DFT results

## CuSrSi (P4/nmm)
HSE12s results
calculated VBM–CBM gap: 0.00 eV

## HfSeTe (P3m1), at 6 GPa
LDA results
calculated VBM–CBM gap: 0.00 eV

## wurtzite CdS
r2SCAN+D4 results
calculated VBM–CBM gap: 1.63 eV
measured: band gap 2.5 eV

## CuAg (P-6m2), on the lattice of PtAg
TPSS results
calculated VBM–CBM gap: 0.00 eV

## Mg₂Ag₂Sr₃P₄ (P3̄m1), under biaxial strain of -2% in the (101̄0) plane
HSE06 results
calculated VBM–CBM gap: 0.67 eV

## wurtzite AlP (P6₃mc), at 3 GPa
r2SCAN0 results
calculated VBM–CBM gap: 3.55 eV
measured: AlP (F-43m) at ambient pressure: band gap 2.45 eV (300 K)

## GaInS₃ (P2₁/m), cell parameters taken from InGaSe₃
HISS results
calculated VBM–CBM gap: 2.09 eV
measured: unstrained GaInS3 (P61): band gap 2.73 eV (imaging spectroscopic ellipsometry)

## TaGe (P2₁3)
r2SCAN results
calculated VBM–CBM gap: 0.00 eV

## 3R-WS2 (R3m)
B1WC results
calculated VBM–CBM gap: 1.76 eV
measured: optical gap 2.07 eV (3R)

## Heusler GaRu₂Ti (Fm3̄m)
PBEsol results
calculated VBM–CBM gap: 0.00 eV

## Cu2SiS3 (Imm2)
HSEsol results
calculated VBM–CBM gap: 1.19 eV
measured: Cu2SiS3 (phase not stated): band gap 2.56 eV

## NbAl3 (P4/mmm)
LDA results
calculated VBM–CBM gap: 0.00 eV
measured: NbAl3 (tI8 (Al3Ti type), I4/mmm): band gap 0 eV (a metal, no gap)

## Mg2C3 (Pnnm), -1.2% biaxial strain in the (001) plane
HSE06 results
calculated VBM–CBM gap: 2.60 eV

## Ga₆Ir₂CeLa (Amm2), under biaxial strain of +2% in the (001) plane
HSE06 results
calculated VBM–CBM gap: 0.00 eV

## CaMgTe2 (P-4m2)
evGW0@r2SCAN results
calculated VBM–CBM gap: 4.00 eV

## GeSi5 (P3m1), at 1 GPa
HSE06 results
calculated VBM–CBM gap: 1.11 eV

## ScAcK₂Se₄ (P2/m)
DD-r2SCANH results
calculated VBM–CBM gap: 3.26 eV

## Ni₂La₂SiP (P6̄m2)
HISS results
calculated VBM–CBM gap: 0.00 eV

## ZrSiC₂ (Pmn2₁), cell parameters taken from TiSiC₂
HSE06 results
calculated VBM–CBM gap: 1.07 eV

## Li₃PTeSe₃ (Cm), under biaxial strain of +0.75% in the (100) plane
HSE06 results
calculated VBM–CBM gap: 2.48 eV

## Sr₂Ba₂As₂O (I4/mmm), cell parameters taken from Ba₂Ca₂As₂O
vdW-DF-cx results
calculated VBM–CBM gap: 0.36 eV

## 2H delafossite AlAgO₂, shear strain of +2.25% between the [112̄0] and [0001] directions
DSH results
calculated VBM–CBM gap: 3.34 eV
measured: unstrained AlAgO2 (Pna21): band gap 2.83 eV

## Al₃PSb₂ (I4̄m2), under biaxial strain of -3% in the (001) plane
B3PW91 results
calculated VBM–CBM gap: 1.79 eV

## PtFrF₆ (R3̄m), +2% biaxial strain in (0001), no Poisson relaxation
PBEsol results
calculated VBM–CBM gap: 0.00 eV